DFT results

compound & symmetry & case & functional & remark & result & experimental value \\
\hline
Rh3Ni2 & R-3m & - & revTPSS & - & net magnetic moment 0.3 μB per atom & - \\
hexagonal GaInSc4N2 & P-6m2 & - & r²SCAN & - & elastic constant C33 221.5 GPa; elastic constant C44 74.19 GPa; Poisson's ratio (Hill average) 0.216; longitudinal speed of sound in a polycrystal 6.636 km/s; transverse speed of sound in a polycrystal 3.995 km/s; elastic Debye temperature 517.3 K & - \\
monoclinic AgAuS4 & P2/c & - & PET-OMat-S (machine-learned potential) & - & bulk modulus 31 GPa & - \\
trigonal CrMgRbI6 & P312 & - & PET-OMat-S (machine-learned potential) & - & elastic constant C44 4.62 GPa; Poisson's ratio (Hill average) 0.285; longitudinal speed of sound in a polycrystal 2.179 km/s; transverse speed of sound in a polycrystal 1.194 km/s; elastic Debye temperature 112.6 K & - \\
Ta2Cr2AlC3 & P63/mmc & -1% biaxial strain in the (0001) plane & GGA-PBEsol & - & density of states within about 0.4 eV of the Fermi level 0.518 states/eV per atom; spin polarisation near the Fermi level 4.56 %; largest spin moment on one atom 0.560 μB; energy relative to the unstrained cell 3.299 meV/atom; mean in-plane stress, positive in tension -5.076 GPa & - \\
hcp Ar & P63/mmc & - & PET-MAD-S 1.6+D3(BJ) (machine-learned potential) & - & volume 37 Å³ per atom & - \\
cubic GaCoOsZr & F-43m & - & optPBE-vdW & - & calculated band gap 0.0 eV & - \\
rhombohedral ZnGaInO4 & R3m & - & MACE-MPA-0 (machine-learned potential) & - & formation energy -1.8 eV per atom & - \\
Ba2RuAu & R3m & - & GGA-PBEsol & - & volume 37 Å³ per atom & - \\
rhombohedral Ga2SeS & R3m & +2% equibiaxial strain in (0001) & LDA & - & volume 23 Å³ per atom & - \\
tetragonal W5Ti4 & I4/mmm & +2.4% uniaxial deformation along [100] & EAM (force field) & - & volume 17 Å³ per atom & - \\
rhombohedral CuRb5As2 & R-3m & - & MACE-MPA-0 (machine-learned potential) & - & volume 36 Å³ per atom & - \\
tetragonal RuMnScGe2 & I-4m2 & - & GGA-PBEsol & - & formation energy -0.5 eV per atom & - \\
monoclinic Nb2Ca2O7 & C2/m & -2% equibiaxial strain in (001) & HSE06 & - & calculated smallest direct gap 5.777 eV & - \\
rhombohedral CaSiF6 & R-3 & - & TPSS & - & calculated band gap 8.2 eV & - \\
hexagonal Al2ZnB6 & P6/mmm & - & r²SCAN & - & formation energy 0.0 eV per atom & - \\
Np3Se4 & I-43d & +2.4% uniaxial strain along [001] & GGA-PBEsol & - & volume 23 Å³ per atom & unstrained Np3Se4 (I-43d): volume = 24.56 Å³/atom (diffraction) \\
hexagonal Ni3Mo & P63/mmc & - & PET-OMat-S (machine-learned potential) & - & volume 12 Å³ per atom & Ni3Mo (Pmmn): volume = 11.90 Å³/atom (diffraction) \\
hexagonal GaNbZrC & P-6m2 & ordered P-6m2 structure with 33% unlike-atom pairs & GGA-PBEsol & - & density of states within about 0.4 eV of the Fermi level 0.353 states/eV per atom & - \\
MnGaAl3 & Imma & spins alternating (110) planes & SOGGA & - & volume 15 Å³ per atom & - \\
cubic LiPt2Mn & Fm-3m & - & MACE-MPA-0 (machine-learned potential) & not the ground state & shear modulus (Hill average) 32.75 GPa; Young's modulus (Hill average) 91.39 GPa; elastic constant C11 151.1 GPa; elastic constant C12 142.4 GPa; elastic constant C44 89.48 GPa; Poisson's ratio (Hill average) 0.395 & - \\
tetragonal Ni3Fe4 & I4/mmm & uniaxial strain ∥ [001]: -3.6%, transverse dimensions constant & EAM (force field) & doubtful: it relaxed to a cell whose proportions differ from the given one's by over 8% & energy relative to the unstrained cell 17.76 meV/atom; uniaxial stress, positive in tension -15.37 GPa & - \\
triclinic Al4InAsPSb3 & P1 & ordered P1 structure with 80% unlike-atom pairs & r²SCAN & - & energy relative to the Cm order -0.616 meV/atom & - \\
antiperovskite Sc3InN & Pm-3m & -1.2% biaxial strain in the (111) plane & PET-OMAD-S (machine-learned potential) & - & volume 17 Å³ per atom & unstrained Sc3InN (Pm-3m): volume = 17.60 Å³/atom (diffraction) \\
orthorhombic ZnNi2Y & Pmma & - & LAK & doubtful: it includes the strain energy of another functional's geometry & formation energy -0.3 eV per atom & - \\
La3MnAlS7 & P63 & spins ferromagnetic & HSE12 & - & net magnetic moment 0.4 μB per atom & - \\
V2W2Mo3 & C2/m & -1.5% biaxial strain in the (001) plane & PET-OMAD-S (machine-learned potential) & - & energy relative to the unstrained cell 8.367 meV/atom; mean in-plane stress, positive in tension -6.113 GPa & - \\
tetragonal Na2H4InO4F & P4/nmm & - & GGA-PBEsol & doubtful & hole mass (harmonic mean over directions) 5.124 m_e & - \\
CrSe & I-4m2 & - & GGA-PBEsol & - & density 5.450 g/cm³; mean distance to the nearest neighbour 2.475 Å; lattice constant a 4.563 Å; lattice constant c 3.833 Å; mean distance from the Se site to its 4 nearest neighbours 2.475 Å & CrSe (hexagonal, P63/mmc): density = 6.1 g/cm³ (298 K) \\
monoclinic CdAg2SiS3Te & Pc & - & r²SCAN & - & formation energy -0.5 eV per atom & - \\
trigonal HgZn5Se3Te3 & P3m1 & pressure: 0.5 GPa & Stillinger-Weber (force field) & - & volume 26 Å³ per atom & - \\
tetragonal MnCaSb2 & P4/nmm & ε_biax = +3% in the (001) plane, all other strains zero & SevenNet-l3i5 (machine-learned potential) & - & energy relative to the unstrained cell 13.57 meV/atom; mean in-plane stress, positive in tension 2.755 GPa & - \\